Calculated properties

monoclinic Cs2BeSiTe4 in C2 by r2SCAN meta-GGA → volume 40 Å³ per atom
trigonal intermetallic FeCoPt7 in P312 by r2SCAN meta-GGA (remark: the magnetic order is undecided) → largest atomic moment 3.50 μB, magnetisation 0.69 T, size of the spin polarisation at Fermi level 28 %, lead of parallel spins over the best other order 2 meV per magnetic atom
trigonal Li4Sr3Mg2Sb2S4 in P-3m1 by HSE06 hybrid DFT → calculated band gap 1.8 eV
tetragonal intermetallic Ca5Ag3 in I4/mcm by r²SCAN+rVV10 → density 3.74 g/cm³, energy above competing phases -8 meV/atom, cohesive energy 2.81 eV/atom, states at Fermi level 0.64 per eV per atom
alpha-Nb2C in Pnma, dilute limit of Cu doping by r2SCAN meta-GGA → heat of solution of Cu 2.60 eV, heat of solution of Cu at saturation 2.60 eV, change of volume by one atom of Cu -4.0 Å³, excess of the heat at saturation over that from the element 0.00 eV
tetragonal Sr2MgTeO6 in I4/m by HSE06 hybrid DFT → calculated least direct gap 4.58 eV, calculated band gap with spin-orbit coupling 4.58 eV
hexagonal intermetallic LaAg35 in P-6m2, dilute limit of La doping by r2SCAN meta-GGA → change of volume by one atom of the dopant 18.9 Å³
cuprite (Cu2O) by r²SCAN+rVV10 → surface energy of the lowest termination of the easiest face 0.76 J/m², work function of the lowest termination of the easiest face 5.24 eV
orthorhombic Sr3AlSb2P in Cmce by r²SCAN+rVV10 → bulk modulus 42 GPa
monoclinic zirconium tin oxide Zr3Sn7O20 in P2/m by HSE06 hybrid DFT → calculated least direct gap 3.31 eV, calculated band gap with spin-orbit coupling 3.32 eV, density 6.43 g/cm³, energy above competing phases 21 meV/atom
monoclinic SiHSeF in Pm, (10-2) facet by r²SCAN+rVV10 → surface energy 0.1 J/m²
tetragonal ordered CdTe0.5Se0.25S0.25 in I-4 by r²SCAN+rVV10 → volume 30 Å³ per atom
hexagonal scandium iron silicide ScFe3Si2 in P6/mmm, (10-11) facet by r2SCAN meta-GGA → work function 4.4 eV
monoclinic Sr3PtHfTiO9 in P2_1/c by HSE06 hybrid DFT → calculated least direct gap 3.67 eV
monoclinic bismuth hafnium tin oxide BiHf17Sn6O48 in P2 by r2SCAN meta-GGA → density 8.88 g/cm³, energy above competing phases 43 meV/atom, cohesive energy 6.86 eV/atom
monoclinic TiO in C2/m, without spin polarization by r²SCAN+U → volume 11 Å³ per atom; vs experimental value: TiO (C2/m): volume = 10.80 Å³/atom (diffraction)